With r2SCAN+D3(BJ), we obtain for rhombohedral bismuth triiodide (space group R-3) a hole eff. mass (directional harmonic avg.) of 1.277 mₑ.

With DFT (LDA), we obtain for m-hafnium oxide(001) surface (7.8 Å thick layer) (remark: doubtful: it includes the strain energy of another functional's geometry) a surface energy γ of 1.9 J m⁻².

With DFT (PBE), we obtain for a V_{C}^{0} center (next to 4 Ta) in TaSiC2 (space group P3m1) (32-site supercell) an avg. 1NN radial relaxation around the defect (+ outward, − inward) of -0.195 Å and a largest host-atom relaxation distance of 0.271 Å.

Calculations on MoNbN2(11-20) surface (space group P-6m2) (5.9 Å thick layer) with PET-MAD-S 1.6 (machine-learned potential) yield a surface energy γ of 1.9 J m⁻².

Calculations on SnFeAs(100) surface (space group Pmn21) (6.0 Å thick layer) with DFT (PBEsol) (remark: doubtful) yield a workfunction of 4.3 eV.

Calculations on α-tungsten diphosphide(100) surface (3.7 Å thick layer) with AM05 yield a workfunction of 4.6 eV.

With r2SCAN+D3(BJ), we obtain for an atomically thin sheet of Bi2Sb2SeTe5 (space group Pm) (3L) a hole eff. mass (directional harmonic avg.) of 0.839 mₑ.

With DFT (PBEsol), we obtain for Rb3CsH4 (space group Pm-3m) a D_calc of 2.976 g/cc, an avg. NN distance rNN of 3.016 Å, a lattice parameter along the a axis of 6.032 Å, an average distance d_avg from Cs to the 6 nearest atoms of 3.016 Å and an average distance d_avg from Rb to the 6 nearest atoms of 3.016 Å.

Calculations on an atomically thin sheet of 1T-SnSSe (4L) with r2SCAN+D3(BJ) (remark: doubtful) yield a conduction band minimum below the vacuum level of 5.9 eV.

Calculations on Mo3VTe2S6 (space group Pm) with r2SCAN+rVV10+SOC (remark: doubtful: it includes the strain energy of another functional's geometry) yield a VMo3Te8–VMo3S8 mixing energy (Pm endmembers as reference) of -41.66 meV per atom.

With DFT (PBE), we obtain for AlGaAs2 (space group P1) a lattice parameter along the a axis of 4.059 Å, a length of lattice vector b of 7.032 Å and a lattice constant c of 10.73 Å.

With DFT (PBEsol), we obtain for the (010) surface of NbAs2 (space group C2/m) (5.1 Å film) (remark: doubtful: it includes the strain energy of another functional's geometry) a surface energy γ of 1.9 J m⁻².

With DFT (PBE), we obtain for a Li_{Mn}^{0} center in MnLi2Cl4 (space group Fmmm) (28-site supercell) a net spin magnetisation per cell of 4 Bohr magnetons and a largest atomic spin magnetic moment of 4.376 Bohr magnetons.

With DFT (r2SCAN), we obtain for WTi(010) surface (space group Cmmm) (4.5 Å thick layer) a workfunction of 4.7 eV.

With LAK, we obtain for the (11-20) surface of B2NP (space group R3m) (8.7 Å film) a conduction band minimum below the vacuum level of 4.3 eV.

Calculations on HfSnGeSiO8 (space group P2) with DFT (PBE) (remark: doubtful) yield a hole eff. mass (directional harmonic avg.) of 2.145 mₑ.

With GFN1-xTB (tight binding), we obtain for a C_{Ge} center (site 3 of 4) in SnSi3Ge4 (space group Cm) (with 6.25% carbon) a calculated occupied-unoccupied gap of 0.000 eV.

With DFT (PBEsol), we obtain for a (11-20) surface slab of AlGaN2 (~8 Å thick, outermost Al replaced by Y) a conduction band minimum below the vacuum level of 2.0 eV.

With PBEsol+D3(BJ), we obtain for 2H-zinc sulfide(10-10) surface (6.7 Å thick layer) (remark: doubtful: it includes the strain energy of another functional's geometry) a surface energy γ of 0.7 J m⁻².

With DFT (PBEsol), we obtain for a neutral H interstitial in Ge3Si3N8 (space group R3) (28-atom cell, from the pure elements) a formation energy of 2.2 eV.

With DFT (PBEsol), we obtain for CrPdSb2(10-10) surface (space group P-3m1) (14.1 Å thick layer) a workfunction of 4.8 eV.

With DFT (PBEsol), we obtain for Ca2CuO3 (dicalcium cuprate) (space group Immm) a volume of 12 Å³ per atom. Experimentally, it has a volume of 12.56 Å³/atom (diffraction).

With DFT (PBE), we obtain for the (001) surface plane of Fe2C (diiron carbide) (space group Pnnm) (7.0 Å thick layer) a workfunction of 4.2 eV.

Calculations on an atomically thin sheet of PbMgO2 (space group P4mm) (4L) with DFT (PBE) (remark: doubtful) yield a conduction band minimum below the vacuum level of 2.6 eV.

Calculations on LaGeSn (space group I-4m2) with DFT (r2SCAN) yield a ΔEf of -0.7 eV atom⁻¹.

Calculations on CdMgTe2 (space group I-42d) with PET-MAD-S 1.6+D3(BJ) (machine-learned potential) yield a volume of 34 Å³ per atom.

With DFT (PBEsol), we obtain for a Bi_{Sn} center (next to 6 S) in Sn4S7Te (space group R3m) (site fraction 1/8) a substitution energy E_sub of 1.1 eV.

Calculations on ferroelectric lithium tantalate with DFT (PBEsol) yield a lattice parameter along the a axis of 5.140 Å, a lattice constant c of 13.77 Å, a D_calc of 7.460 g/cc, an avg. NN distance rNN of 1.940 Å and an average distance d_avg from Ta to the 6 nearest atoms of 1.989 Å. Experiment gives LiTaO3 (R3c) a = 5.154, c = 13.776 Å (ferroelectric rhombohedral R3c, 300 K, hexagonal setting, neutron powder diffraction) and a density of 7.45 g/cm³ (3m, single crystal).

With DFT (PBEsol), we obtain for Cd2SSe(11-20) surface (space group P3m1) (4.3 Å thick layer) (remark: doubtful: it includes the strain energy of another functional's geometry) a surface energy γ of 0.3 J m⁻².

With PBEsol+D3, we obtain for a sheet of BiSbI6 (space group R3) (2 layers) a conduction band minimum below the vacuum level of 3.8 eV.

With RPBE, we obtain for SnHfO4 (space group Pmma) a calculated band gap of 2.9 eV.

With DFT (PBEsol), we obtain for TiHf2C3(10-10) surface (space group P-3m1) (11.1 Å thick layer) a workfunction of 3.6 eV.